Calculated properties

θ-Al2Cu [I4/mcm], neutral Cu vacancy, 24-atom cell, Al-rich; LDA (remark: doubtful: it includes the strain energy of another functional's geometry); E<sub>f</sub>: 0.66 eV
Al<sub>2</sub>CTe(11-20) [R3m], d<sub>slab</sub> = 9.1 Å; MACE-MPA-0+D3(BJ) (machine-learned potential); γ<sub>surf</sub>: 0.65 J/m2
NbSnS3Se [Cm], sheet, 1 layer; rVV10 (remark: doubtful: the gap is so narrow that the bands may be crossed or inverted); calculated lowest direct bandgap: 0.304 eV
TaSnS4 [P2/m], sheet, 2 layers; LDA; energy of cleavage: 0.23 J/m2
Cd<sub>4</sub>S<sub>2</sub>SeTe [Cm]; PBEsol; formation energy per atom: -0.52 eV per atom
AuSn<sub>2</sub> intermetallic [Fm-3m], (111) surface, d<sub>slab</sub> = 11.6 Å; WC (remark: doubtful: it includes the strain energy of another functional's geometry); γ<sub>surf</sub>: 0.47 J/m2
Ga2TeSe [P63mc]; r²SCAN+D3(BJ) (remark: doubtful); electron effective mass: 0.14 m_e
CaH<sub>2</sub>O<sub>2</sub> [P-3m1]; PBE+D3(BJ); calculated energy band gap: 4.31 eV
α-HAlO<sub>2</sub>(010), d<sub>slab</sub> = 7.1 Å; LDA; electron affinity: 2.91 eV
TiMoS<sub>4</sub> (titanium molybdenum sulfide) [P-6m2]; LDA (remark: doubtful); DOS within ~0.4 eV of E<sub>F</sub>: 0.239 states/eV per atom
WMoGeSi<sub>3</sub>(010) [Amm2], d<sub>slab</sub> = 9.1 Å; PW91 (remark: doubtful: it includes the strain energy of another functional's geometry); γ<sub>surf</sub>: 1.97 J/m2
Sc<sub>5</sub>InN<sub>6</sub> (scandium indium nitride) [Cmmm]; MACE-MPA-0 (machine-learned potential); Hill-averaged shear modulus G<sub>H</sub>: 143.9 GPa; polycrystalline Young's modulus (Hill): 343.6 GPa
Ba<sub>3</sub>SrBiSb (barium strontium bismuth antimonide) [Imm2]; SevenNet-0 (machine-learned potential); bulk modulus: 22 GPa
Na<sub>3</sub>AsSe<sub>3</sub> [P2<sub>1</sub>3]; PBEsol; a-axis lattice constant: 8.807 Å; vs measured: a = 8.925 Å (single crystal, single-crystal X-ray diffraction)
AgAl3 [R-3m], (010) surface, 8.7 Å film; PBEsol; DOS within ~0.2 eV of E<sub>F</sub>: 0.360 states/eV per atom
matlockite-type SrFBr(100) [P4/nmm], d<sub>slab</sub> = 8.3 Å; PBE; ionization potential: 6.16 eV
β-indium monoselenide, nanosheet, N = 3 layers; revTPSS; electron affinity: 4.63 eV; vs measured: InSe (layered, R3m): electron affinity 4.45 eV (few layers)
CaGa<sub>2</sub> intermetallic [P6<sub>3</sub>/mmc], neutral Ga vacancy, simulation box of 24 atoms; PBE; DOS within ~0.4 eV of E<sub>F</sub>: 0.312 states/eV per atom
LiCoOSe [R3m]; PBEsol; a-axis lattice constant: 3.143 Å; length of lattice vector c: 17.31 Å; volumetric mass density: 5.409 g/cm^3; mean NN distance: 2.077 Å; smallest interatomic separation: 1.970 Å
TiSiC2 [P3m1], V substituting for Ti (site 2 of 3), 1 in 9; PBEsol (remark: doubtful); total magnetic moment per cell: 1.001 Bohr magnetons
antifluorite magnesium stannide; optB88-vdW; formation energy per atom: -0.23 eV per atom; vs measured: formation enthalpy -76.57 kJ/mol (antifluorite, 300 K)
rhombohedral BiFeO3 [R3c], neutral Bi vacancy, 40-atom cell; HSE06; calculated largest gap near E<sub>F</sub>: 1.186 eV; calculated energy gap between occupied and unoccupied states: 0.068 eV; total magnetic moment per cell: 1 Bohr magnetons; maximum site-projected spin moment: 3.928 Bohr magnetons
Zr2NiZnAl2 [C2/m], (010) surface, 7.6 Å film; vdW-DF-C09 (remark: doubtful: it includes the strain energy of another functional's geometry); γ<sub>surf</sub>: 2.19 J/m2
rock-salt strontium sulfide [Fm-3m]; AM05; calculated energy band gap: 2.39 eV; vs measured: band gap 4.1 eV (298 K)